| Formula | Space group | Case | Method | Remark | Result | observed |
|---|---|---|---|---|---|---|
| ordered Sc$_2$Te$_{0.75}$Se$_{2.25}$ | C2 | +3% isotropic strain within the (010) plane | DFT (r2SCAN) | - | average volume per atom 27 Å3/atom | - |
| Nb7W5 | Cmmm | - | PET-OMat-S (machine-learned potential) | - | average volume per atom 17 Å3/atom | - |
| Fe5Co4Pt | P4/mmm | - | DFT (r2SCAN) | doubtful: it includes the strain energy of another functional's geometry | ΔH$_f$ -0.2 eV atom⁻¹ | - |
| ordered Sb$_2$S$_{1.5}$SeTe$_{0.5}$ | P3m1 | uniaxial strain ε = +0.75% along [1$\bar{1}$00] | r²SCAN+D3(BJ) | - | average volume per atom 27 Å3/atom | - |
| Ag-Ni-Al compound Ag$_2$NiAl$_4$ | R$\bar{3}$m | - | DFT (r2SCAN) | - | mass per unit volume 5.736 g/cm³; average nearest-neighbor distance ⟨d$_{NN}$⟩ 2.588 Å; unit-cell parameter a 4.277 Å; c lattice constant 20.96 Å; average of the 8 shortest interatomic distances from the Ag site 2.620 Å | - |
| In3Al2N4As | Imm2 | - | PET-OMat-S (machine-learned potential) | - | average volume per atom 16 Å3/atom | - |
| La$_3$AuO$_6$ (lanthanum gold oxide) | P2/m | - | DFT-PBEsol | - | arithmetic mean of the Voigt and Reuss shear moduli 47.70 GPa; VRH Young's modulus 126.8 GPa; Hill-averaged Poisson ratio 0.330; polycrystalline longitudinal sound velocity 4.908 km/s; transverse acoustic velocity v$_T$ in polycrystalline form 2.474 km/s | - |
| Mg$_4$GeTeSe$_4$ | I4/m | - | DFT (r2SCAN) | - | calculated minimum direct band gap 0.982 eV | - |
| HgZn4Te5 | R3m | +2% uniaxial strain along [0001] | DFT-PBEsol | - | CBM effective mass 0.04 m_e | - |
| AlSiO3 | P-31m | +0.5% biaxial strain in the (0001) plane | DFT (r2SCAN) | doubtful | CBM effective mass 2.50 m_e | - |
| IF$_5$ | Cmc2$_1$ | - | HSE06+D3 | doubtful: two programs disagree under rev-vdW-DF2 | average volume per atom 17 Å3/atom | IF5 (C2/c): volume 15.91 Å³/atom (diffraction) |
| tetragonal WNiSr$_2$O$_6$ | - | uniaxial strain ε = +2% along [001] | LDA+U | - | net magnetization 0.2 μB per atom | - |